Compound	Symmetry	Case	Method	Result	expt.
Co4YLaP4	C2/m	non-spin-polarized	PBE	volume 14.5 Å³ per atom	-
Ta3Nb3Ga2	Pmm2	-2% uniaxial strain along [100]	PBEsol	density of states within about 0.2 eV of the Fermi level 1.243 states/eV per atom; energy relative to the unstrained cell 5.590 meV/atom; uniaxial stress, positive in tension -5.604 GPa	-
ferroelectric LiTaO3	R3c	-	LDA	volume 10.2 Å³ per atom	volume 10.56 Å³/atom (diffraction)
Ca2LaSiP	P4mm	-	r2SCAN	volume 33.1 Å³ per atom	-
CoFeMn2	P4/mmm	uniaxial strain ε = +1% along [001]	LDA (VWN)	density of states at the Fermi level 1.095 states/eV per atom; mean Fermi velocity 2.139 10⁵ m/s; spin polarisation near the Fermi level 72.00 %; largest spin moment on one atom 2.111 μB	-
Bi2Hg3S2Cl8	C2/m	-	r2SCAN+D3(BJ)	calculated band gap 3.39 eV	band gap 3.26 eV (optical measurement)
NaCl-type SnAs	-	sheared by +1.2% between the [110] and [001] axes	CHGNet 0.3.0 (machine-learned potential)	energy relative to the unstrained cell 0.013 meV/atom; shear stress 0.013 GPa	-
RbLaSn2O6	P4/mmm	-0.75% biaxial strain in the (100) plane	PBEsol	lattice constant c 8.126 Å; density 6.902 g/cm³; mean distance to the nearest neighbour 2.184 Å; shortest distance from Rb to its first shell of neighbours 2.874 Å; longest distance from Rb to its first shell of neighbours 3.093 Å; strain normal to the (100) plane 0.464 %	-